formula  symmetry  system  experiment  method  remark  result
CoNiGeSi  Pmm2, No. 25  biaxially strained by -1.2% in the (010) plane  -  GGA-PBEsol  -  longest Ni bond length in the first coordination shell 2.383 Å; (010) out-of-plane strain 1.478 %
Ga₅AlN₆  Cm, No. 8  biaxially strained by +1.5% in the (001) plane  -  GGA-PBE  -  hole effective mass (harmonic mean over directions) 0.440 m₀; strain energy E_s 5.251 meV/atom; mean in-plane stress (negative in compression) 4.871 GPa
AgCuTa₂O₆  R32, No. 155  [0001] axis strained uniaxially by -0.5%  -  GGA-PBEsol  -  cell volume per atom 11 Å³/atom
PtSn4  Ccce  +1.5% biaxial strain in the (001) plane  -  LDA  -  longest Pt bond length in the first coordination shell 2.792 Å; (001) out-of-plane strain -1.133 %
MoSnS₄  P6̄m2, No. 187  -  -  rVV10  -  lowest zone-centre optic mode frequency (negative when imaginary) -25.80 cm⁻¹
yavapaiite-type BaGeP2O8  C2/m  -1% uniaxial strain along [100]  unstrained BaGeP2O8 (C2/m): volume = 12.95 Å³/atom (293 K, diffraction)  GGA-PBEsol  -  cell volume per atom 13 Å³/atom
ordered Sn₀.₅Ge₀.₅O₂  P321, No. 150  under an applied pressure of 0.5 GPa  -  HSE06@PBE  -  calculated direct gap E_g,dir 3.985 eV
NaCl  -  -  melting point = 808 °C (rock-salt)  r²SCAN  -  melting temperature T_m 1046 K
Ga2NP  P-4m2  -  -  HSE  -  calculated direct gap E_g,dir 0.343 eV
Mn₂FeCo  P4/mmm, No. 123  -  -  MEAM (force field)  -  lowest zone-centre optic mode frequency (negative when imaginary) 174.5 cm⁻¹
MnFe₂PdNi₈  P4mm, No. 99  [001] axis strained uniaxially by +1.5%  -  GGA-PBE  -  net magnetization 1.2 μB per atom
ordered InP₀.₅Sb₀.₅  P4̄m2, No. 115  P4̄m2 atomic arrangement with 50% mixed pairs  -  LDA  doubtful: it includes the strain energy of another functional's geometry  energy per atom referenced to the Pmm2 atomic arrangement -0.163 meV/atom
InBN₂  R3m, No. 160  -  -  GGA-PBE  -  lowest zone-centre optic mode frequency (negative when imaginary) 105.3 cm⁻¹
Nd₂BiO₂  I4/mmm, No. 139  biaxially strained by +2% in the (001) plane  -  SevenNet-l3i5 (machine-learned potential)  -  strain energy E_s 8.636 meV/atom; mean in-plane stress (negative in compression) 2.949 GPa
WCoCuAl  Pmm2  -  -  SCAN  -  average DOS within approximately ±0.2 eV of the Fermi level 0.497 states/eV per atom; average Fermi velocity 4.073 10⁵ m/s
TiO₂  Pnma, No. 62  biaxially strained by +3% in the (001) plane  unstrained TiO2 (anatase, I41/amd): electron mass = 1 m_e (approximate)  GGA-PBE  -  conduction-band effective mass 0.93 m₀
MnAl3O6  R3  -  -  GGA-PBEsol  -  cell volume per atom 9 Å³/atom
PtZnSb3  I4mm  -  -  PBE+D3(BJ)  -  cell volume per atom 21 Å³/atom
trigonal Se  P3121  -  a = 4.36, c = 4.96 Å (γ)  GGA-PBE  doubtful  unit-cell edge length a 4.453 Å
Hg₆Si₂O₇  C2/m, No. 12  under biaxial strain of +2% in the (010) plane, other dimensions fixed  -  HSE06@PBE  -  calculated direct gap E_g,dir 2.367 eV
Sr₂VSnS₆  P3̄m1, No. 164  under an applied pressure of 6 GPa  -  PET-OMat-S (machine-learned potential)  -  cell volume per atom 21 Å³/atom
La₄AgHgCu₂Sb₈  I4̄2m, No. 121  [001] axis strained uniaxially by -3%  -  GGA-PBE  -  uniaxial normal stress (compression negative) -1.748 GPa
ordered AlTe₀.₂₅Se₀.₅S₀.₂₅  P3m1, No. 156  biaxially strained by +0.75% in the (0001) plane  -  CHGNet 0.3.0+D3(BJ) (machine-learned potential)  -  strain energy E_s 0.731 meV/atom; mean in-plane stress (negative in compression) 0.631 GPa
ordered InGa₀.₅Al₀.₅O₃  R3, No. 146  biaxially strained by +0.5% in the (112̄0) plane  -  MACE-MPA-0 (machine-learned potential)  -  strain energy E_s 0.499 meV/atom; mean in-plane stress (negative in compression) 1.421 GPa